DFT results

With MEAM (force field), we obtain for MnFe2Co2Ni7 in P-4m2 a shear modulus (Hill average) of 85.45 GPa, a Young's modulus (Hill average) of 222.7 GPa, an elastic constant C11 of 271.1 GPa, an elastic constant C12 of 147.2 GPa, an elastic constant C13 of 145.7 GPa and an elastic constant C33 of 273.7 GPa.
Calculations on ordered AlAs0.5Sb0.5 in R3m (under biaxial strain of +0.8% in the (0001) plane) with PET-OMat-S+D3(BJ) (machine-learned potential) yield a volume of 26.2 Å³/atom.
With r2SCAN+D3(BJ), we obtain for ordered InSe0.25S0.75 in P-3m1 a lattice constant a of 3.908 Å, a lattice constant c of 32.93 Å, a density of 4.837 g/cm³, a mean distance to the nearest neighbour of 2.552 Å, a shortest distance from S to its first shell of neighbours of 2.529 Å and a longest distance from S to its first shell of neighbours of 2.529 Å.
With DFT (PBE), we obtain for GeF2 in P212121 a hole mass (harmonic mean over directions) of 2.455 m_e.
Calculations on TiNbRu2 in P4/mmm with DFT (PBEsol) yield a volume of 14.7 Å³/atom.
With DFT (PBEsol), we obtain for CuAu-ordered Ga0.5Al0.5N a density of 4.743 g/cm³ and a mean distance to the nearest neighbour of 1.908 Å.
With PBE+D3(BJ), we obtain for ordered In0.5Ga0.5S0.5Se0.5 in P-6m2 (under biaxial strain of +1.5% in the (0001) plane) (remark: without LO-TO splitting) a top optical phonon of 305 cm-1.
Calculations on IrNiCu in P3m1 with MACE-MPA-0 (machine-learned potential) yield a bulk modulus of 222 GPa.
Calculations on high quartz (SiO2) (under biaxial strain of -1.2% in the (0001) plane) with non-SCC DFTB (tight binding) yield an energy relative to the unstrained cell of 1.606 meV/atom and a mean in-plane stress, positive in tension of -1.645 GPa.
With GFN1-xTB (tight binding), we obtain for Ti4NbN5 in R-3m a bulk modulus of 233 GPa.
Calculations on zinc-blende ZnS with PBEsol+D3(BJ) yield a shear modulus (Hill average) of 24.44 GPa, a Young's modulus (Hill average) of 66.82 GPa, an elastic constant C44 of 35.80 GPa, a transverse speed of sound in a polycrystal of 2.370 km/s and an elastic Debye temperature of 300.1 K. In experiments on it, the shear modulus is 33 GPa (cubic, 293 K, polycrystal average from single-crystal data), the Young's modulus is 74.5 GPa (Cleartran), the C44 is 44.6 GPa (cubic), the transverse speed of sound is 2.56 km/s (sphalerite, mean value for mineral) and the Debye temperature is 315 K (cubic, 300 K).
With DFT (PBEsol), we obtain for corundum-type In2O3 in R-3c (+3% (0001) biaxial strain, out-of-plane dimension fixed) a mean electron mass of 0.12 m_e. In experiments on unstrained In2O3 (Ia-3), the electron mass is 0.3 m_e (crystalline).
Calculations on FeCoPtNi in Pmmm (under biaxial strain of +1% in the (001) plane) with PET-OMat-S (machine-learned potential) yield a volume of 12.5 Å³/atom.
With PET-MAD-S 1.6 (machine-learned potential), we obtain for In2GaP3 in Imm2 a volume of 23.8 Å³/atom.
Calculations on rock-salt GeSe in Fm-3m with r2SCAN meta-GGA yield an energy of formation of -0.14 eV/atom. Experiment gives GeSe (Pnma) a formation enthalpy of -50.3 kJ/mol (298.15 K, fluorine combustion calorimetry).
With DFT (PBEsol), we obtain for Ga4AlPAs4 in Cm (+2.25% biaxial strain in the (001) plane, other dimensions held) a hole mass (harmonic mean over directions) of 0.099 m_e, an energy relative to the unstrained cell of 11.51 meV/atom and a mean in-plane stress, positive in tension of 3.516 GPa.
Calculations on Si7C in Amm2 (-1.2% biaxial strain in the (001) plane) with DFT-LDA yield a computed band gap of 0.00 eV.
With PBE+D3(BJ), we obtain for SnCdO2 in P4mm (same cell size and shape as SnZnO2) a hole mass (harmonic mean over directions) of 0.757 m_e.
With PET-OMAD-S (machine-learned potential), we obtain for A15 Nb3Si in Pm-3n (P = 4 GPa) a volume of 15.8 Å³/atom. In experiments on Nb3Si (Pm-3m) at ambient pressure, the volume is 18.79 Å³/atom (diffraction).
Calculations on hcp Al in P63/mmc (+4.5% shear strain between [1-100] and [11-20]) with DFT (PBE) (remark: without LO-TO splitting) yield a top optical phonon of 309 cm-1.
With PET-OMAD-S (machine-learned potential), we obtain for SbNb2AsO10 in Pm (under biaxial strain of +1.2% in the (001) plane) an energy relative to the unstrained cell of 3.020 meV/atom and a mean in-plane stress, positive in tension of 3.254 GPa.
With DFT (PBEsol), we obtain for TiSi3O8 in R-3m (under biaxial strain of -2.25% in the (11-20) plane) a computed smallest direct gap of 4.475 eV.
Calculations on ScInGaN3 in Imm2 with PET-OMat-S (machine-learned potential) yield an energy of formation of -0.67 eV/atom.
With SevenNet-l3i5 (machine-learned potential), we obtain for Cu2ScGaO4 in P-3m1 a shear modulus (Hill average) of 47.21 GPa, a Young's modulus (Hill average) of 127.8 GPa, an elastic constant C11 of 191.4 GPa, an elastic constant C12 of 82.43 GPa, an elastic constant C13 of 106.7 GPa and an elastic constant C33 of 432.1 GPa.